hexagonal lithium iodate (at p = 5 GPa) was studied in DFT (r2SCAN), where its ΔV/V0 equals -9.786 %.

Be3MgSeTe3 in R3m, no. 160 (-0.8% axial strain in the [0001] direction) was studied in GFN1-xTB (tight binding), where its atomic volume equals 21.7 Å^3/atom.

Within hybrid DFT (HSE06), Li3TaO4 (trilithium tantalate) in I-42m, no. 121 (in the Li3VO4 lattice) is found to have a calculated direct gap Eg,dir of 7.672 eV. Measurements on unstrained Li3TaO4 (alloy, Fm-3m) find a smallest direct gap of 4.95 eV (diffuse reflectance).

GaAl2P2As in P3m1, no. 156 (at p = 1.5 GPa) was studied in PET-OMat-S (machine-learned potential), where its atomic volume equals 21.3 Å^3/atom.

ZrAuIn2 in P4/mmm was studied in DFT-PBEsol, where its electronic DOS in a window of about ±0.2 eV centered on the Fermi energy equals 0.407 states/eV per atom and its mean Fermi velocity ⟨vF⟩ equals 5.845 10⁵ m/s.

Within vdW-DF-cx, Al2B2N2SbAs in Cm, no. 8 is found to have a calculated Eg of 0.00 eV.

SnCl3 in C2/m, no. 12 was studied in LMBJ, where its calculated direct gap Eg,dir equals 3.887 eV.

B2AsP in Cm, no. 8 was studied in DFT (r2SCAN), where its ΔEf equals -0.27 eV/atom.